First-principles data

* TaMoCN [Pmn2_1]: DFT-HSE06 computed band gap 0.00 eV
* TiAgZnGa [Pmmm]: DFT-HSE06 computed band gap 0.00 eV
* Li2HgSiS2Se2 [C2]: DFT-HSE06 computed band gap 2.46 eV
* lithia [Fm-3m], +2.4% equibiaxial strain in (110), other strain components zero: DFT-HSE06 computed band gap 6.50 eV; vs expt.: unstrained Li2O (Fm-3m): band gap 8.0 eV
* Cu2MgSiS2Te2 [Fmm2]: DFT-r2SCAN computed band gap 0.97 eV
* RuMnTe4 [P2/m]: DFT-HSE06 computed band gap 0.00 eV
* SrMg2AuAg [Fmm2]: DFT-r2SCAN computed band gap 0.00 eV
* SrCuNiP2 [I-4m2]: PBEsol+DMFT computed band gap 0.00 eV